Simulation summary

In the lab, GaP (zinc blende, F-43m) shows a highest zone-centre phonon of 367 cm⁻¹ (Raman spectroscopy). We ran PBE on wurtzite GaP in P63mc (remark: without LO-TO splitting) and found that its highest Γ-point phonon frequency is 354 1/cm.
As measured, GeO2 (rutile, P42/mnm) has a band gap of 4.6 eV (single crystal, spectroscopic ellipsometry). When β-quartz germanium(IV) oxide in P6_222, hexagonal is calculated with HSE06, the computed band gap is 5.2 eV.
We ran r2SCAN+rVV10 on ZnMgO2 in P3m1, trigonal (+1.6% isotropic strain within the (0001) plane) and found that its mean atomic volume is 12 A^3/atom.
We ran PET-OMat-S (machine-learned potential) on Sc3Al5N8 in Cm and found that its E_f is -1.5 eV per atom.
We ran PBE on NiMgC in P6_222, hexagonal and found that its lattice parameter along the a axis is 4.918 Å and its lattice parameter c is 9.376 Å.
We ran PET-OMat-S (machine-learned potential) on Ta3CN2 in Amm2, orthorhombic and found that its mean atomic volume is 12 A^3/atom.
As measured, WS2 (single layer, P63/mmc) has a hole mass of 0.4 m_e (monolayer, film, 110 K, ARPES). When rhombohedral tungsten(IV) sulfide (+1% strain applied along the [0001] axis) is calculated with PBE+D3(BJ), the harmonic average of the effective mass of holes over crystal directions is 0.653 m_e, the total energy per atom referenced to zero strain is 0.216 meV per atom and the stress along the uniaxial loading direction (positive for tension) is 0.539 GPa.
When In4AlN3Sb2 in Cm is calculated with HSEsol, the computed band gap is 0.0 eV.
We ran optB88-vdW on muriate of potash (KCl) and found that its harmonic average of the effective mass of holes over crystal directions is 1.579 m_e.
We ran PBE on Pb5Si3 in P3m1, trigonal (P = 2 GPa) and found that its mean atomic volume is 28 A^3/atom.
We ran PBEsol on SnGeSi4 in Imm2, orthorhombic and found that its mean atomic volume is 23 A^3/atom.
When titanium(III) nitride (TiN) (+3.6% biaxial strain in (001), no Poisson relaxation) is calculated with GFN1-xTB (tight binding), the lowest ω_opt(Γ) (< 0 if imaginary) is 202.7 1/cm.
We ran LDA on ReSSe in P6_3mc, hexagonal and found that its mean atomic volume is 18 A^3/atom.
When zirconium(III) nitride (ZrN) in P6_3/mmc, hexagonal (-4.5% isotropic strain within the (0001) plane) is calculated with PBEsol (remark: without LO-TO splitting), the highest Γ-point phonon frequency is 645 1/cm.
We ran MACE-MPA-0 (machine-learned potential) on Al3GaN4 in P3m1, trigonal (-1.5% isotropic strain within the (0001) plane) and found that its mean atomic volume is 11 A^3/atom.
We ran LDA on As2AlB3N6 in P3m1, trigonal and found that its mean atomic volume is 10 A^3/atom.
We ran RPBE on cobalt monosilicide (CoSi) in Pmmn, orthorhombic and found that its density of electronic states g(E) within roughly 0.2 eV on either side of the Fermi level is 0.662 states/eV per atom, its mean Fermi speed is 2.713 10⁵ m/s, its degree of spin polarisation around EF is 10.01 % and its maximum spin magnetic moment on a single atom is 0.370 μB.
When NiRuGe4 in R-3m, rhombohedral is calculated with r2SCAN, the mean atomic volume is 16 A^3/atom.
Experimentally, unstrained MoO3 (orthorhombic alpha-MoO3, Pnma) has a band gap of 3.2 eV. When β′-molybdic anhydride (-1% isotropic strain within the (001) plane) is calculated with LDA, the computed band gap is 1.4 eV.
In the lab, SiO2 (α quartz, P3121) shows a formation enthalpy of -910 kJ/mol (298 K). We ran PBE on silicon(IV) oxide (SiO2) in I4_1/amd, tetragonal and found that its E_f is -2.5 eV per atom.
When zinc monoxide (ZnO) (+1.6% strain applied along the [1-100] axis) is calculated with PBE+U, the total energy per atom referenced to zero strain is 1.094 meV per atom and the stress along the uniaxial loading direction (positive for tension) is 2.139 GPa.
In the lab, unstrained SrRuO3 (perovskite, Pnma) shows an ordered moment of 1.4 μB (for Ru, neutron diffraction). When tetragonal monostrontium ruthenate in I4/mcm, tetragonal (+2.25% isotropic strain within the (001) plane) is calculated with PBEsol, the density of electronic states g(E) within roughly 0.2 eV on either side of the Fermi level is 0.763 states/eV per atom, the degree of spin polarisation around EF is -25.86 %, the maximum spin magnetic moment on a single atom is 0.456 μB, the total energy per atom referenced to zero strain is 9.222 meV per atom and the average in-plane normal stress (+ tensile, − compressive) is 3.185 GPa.
When TBCCO-2201 (Tl2Ba2CuO6) in Cmce, orthorhombic (-2.4% isotropic strain within the (001) plane) is calculated with PBE (remark: doubtful), the ε⊥ (normal to the (001) plane) is 1.968 %.
When InV3O6 in R3, rhombohedral (non-spin-polarized) is calculated with r2SCAN (remark: doubtful: it includes the strain energy of another functional's geometry), the energy relative to the ferromagnetically initialized configuration is 215.3 meV per V atom.
When NbLiSe3 in C2/m, monoclinic is calculated with PBE (remark: doubtful: it includes the strain energy of another functional's geometry), the E_f is -0.8 eV per atom.
When VSrO3 (Pm-3m) is measured, the volume is 11.35 Å³/atom (diffraction). We ran PBE on perovskite VSrO3 (ferromagnetic (110) planes stacked antiferromagnetically) and found that its mean atomic volume is 12 A^3/atom.
When TaSi5Ge6 in P-4m2, tetragonal (P = 2 GPa) is calculated with PBEsol, the density of electronic states g(E) within roughly 0.4 eV on either side of the Fermi level is 0.323 states/eV per atom.
We ran r2SCAN on In4AuCu7 in P2/m, monoclinic and found that its mean radius of the first coordination shell around the copper site is 2.868 Å.
When HfZrCu6B in P4mm is calculated with SevenNet-0 (machine-learned potential), the GH is 33.13 GPa, the VRH-averaged elastic modulus E is 91.97 GPa, the C11 is 169.2 GPa, the C12 is 112.0 GPa, the C13 is 120.6 GPa and the C33 is 194.6 GPa.
When AlGa5N6 in R3, rhombohedral is calculated with HSE06@PBE, the computed band gap is 3.6 eV.
Experimentally, unstrained GaN (P63mc) has a volume of 11.52 Å³/atom (diffraction). When zinc-blende GaN in F-43m (+1.5% uniaxial strain along [001]) is calculated with GFN1-xTB (tight binding), the mean atomic volume is 13 A^3/atom.
We ran r2SCAN on Ga4CdZnO8 in F-43m, cubic and found that its mean atomic volume is 11 A^3/atom.